tetragonal YZrPt2 (space group P4/mmm); PBEsol; volume: 19.5 Å³ per atom
rhombohedral CClN (space group R3m); r2SCAN+D3(BJ); theoretical smallest direct gap: 6.358 eV
rhombohedral Hf2MnRu3 (space group R-3m); r2SCAN; density: 12.40 g/cm³; mean distance to the nearest neighbour: 2.657 Å; lattice constant a: 5.237 Å; lattice constant c: 12.10 Å; mean distance from the Ru site to its 6 nearest neighbours: 2.586 Å
Zr2Ir2Cu (space group C2/c); PET-OMat-S (machine-learned potential) (remark: without LO-TO splitting); highest zone-center phonon: 238 cm⁻¹
trigonal Ca2CrI6 (space group P-31m), under 1 GPa pressure; r2SCAN+rVV10; volume: 35.8 Å³ per atom
cubic MgAu2Ga (space group Fm-3m), (001) in-plane biaxial strain of +2.4%, no out-of-plane cell relaxation; r2SCAN+D4; density of states within about 0.2 eV of the Fermi level: 0.284 states/eV per atom; mean Fermi velocity: 11.20 10⁵ m/s
trigonal LaYCu2Ni2 (space group P-3m1); OFR2; density of states within about 0.2 eV of the Fermi level: 0.679 states/eV per atom
tetragonal PbB2S4 (space group I422); PBEsol; shear modulus (Hill average): 28.32 GPa; Young's modulus (Hill average): 72.10 GPa; elastic constant C11: 80.70 GPa; elastic constant C12: 34.72 GPa; elastic constant C13: 24.94 GPa
tetragonal La2InO2 (space group I4/mmm), (001) in-plane biaxial strain of +1.6%, no out-of-plane cell relaxation; LDA; theoretical band gap: 0.00 eV
IrGe (space group Pnma); PBEsol; density of states within about 0.4 eV of the Fermi level: 0.530 states/eV per atom; shear modulus (Hill average): 63.38 GPa; Young's modulus (Hill average): 171.3 GPa; Poisson's ratio (Hill average): 0.351; longitudinal speed of sound in a polycrystal: 4.402 km/s; transverse speed of sound in a polycrystal: 2.109 km/s
trigonal GaAl5P5As (space group P3m1); HSE06; theoretical smallest direct gap: 2.712 eV
RhPt5 (space group Cmmm), on the lattice of RhRu5; PBEsol; elastic Debye temperature: 350.6 K
PdPt2Si4 (space group R-3m), on the lattice of PdNi2Si4; r2SCAN; mean distance to the nearest neighbour: 2.350 Å; mean distance from the Pt site to its 8 nearest neighbours: 2.387 Å
orthorhombic CrGeO3 (space group Pmma), ferromagnetic; r2SCAN+rVV10; largest spin moment on one atom: 3.220 μB
rock-salt CsCl; PBEsol; bulk modulus: 15 GPa; vs experiment: CsCl (CsCl type, Pm-3m): bulk modulus 18.09 GPa (single crystal, 298 K, adiabatic, ultrasonic pulse)
tetragonal Al2GaP2As (space group I4mm); HSE06; density of states within about 0.2 eV of the Fermi level: 0.313 states/eV per atom
Au5Pd2Zn (space group I4/mmm); MACE-MPA-0 (machine-learned potential); bulk modulus: 134 GPa
thortveitite-type Mg2As2O7 (space group C2/m), +2% uniaxial strain along [010]; PET-OMat-S (machine-learned potential); volume: 12.4 Å³ per atom; vs experiment: unstrained Mg2As2O7 (C2/m): volume 11.77 Å³/atom (diffraction)
triclinic Ta5VRhNi (space group P1), P1 atomic arrangement with 50% mixed pairs; HISS (remark: doubtful: it includes the strain energy of another functional's geometry); energy relative to the Pmm2 order: 0.870 meV/atom
tetragonal Y6Ga3O2 (space group I4/mmm); SevenNet-l3i5 (machine-learned potential); bulk modulus: 75 GPa
BaBi2S6 (space group P-31m); HISS; theoretical band gap: 1.07 eV
tetragonal Ce2O2Te (space group I4/mmm); r2SCAN; magnetic moment: 0.40 μB per atom
cubic MoTlF6 (space group Fm-3m); LDA; density of states within about 0.2 eV of the Fermi level: 1.037 states/eV per atom; spin polarisation near the Fermi level: 99.75 %; largest spin moment on one atom: 0.783 μB
V4O9 (space group Pnma); PBEsol; magnetic moment: 0.14 μB per atom
rammelsbergite (NiAs2); WC+SOC; density of states within about 0.2 eV of the Fermi level: 0.413 states/eV per atom
trigonal CaAt2 (space group P-3m1), +3% (0001) biaxial strain; rev-vdW-DF2; electron effective mass: 0.20 electron masses
tetragonal CaLaNi4Ge4 (space group P4/mmm); PBEsol; lowest optical phonon at the zone centre (negative if imaginary): 48.62 cm⁻¹
hexagonal Co6ZrSi4 (space group P-6m2); PBEsol; formation energy: -0.73 eV per atom
TlKIn2O2 (space group Cm), at 4 GPa; HSE06; theoretical band gap: 0.00 eV
orthorhombic Cd3MgS3Se (space group Amm2); r2SCAN; electron effective mass: 0.17 electron masses
POCl3 (space group Pmn21), at 3 GPa; HSE06+D3; lattice constant a: 8.988 Å; lattice constant b: 5.604 Å; lattice constant c: 4.573 Å; density: 2.211 g/cm³; mean distance to the nearest neighbour: 1.760 Å; shortest distance from P to its first shell of neighbours: 1.452 Å
hexagonal MnB2 (space group P6/mmm); vdW-DF2; magnetic moment: 0.00 μB per atom; vs experiment: saturation moment per atom 0.0833 μB (AlB2 type, bulk magnetic measurements)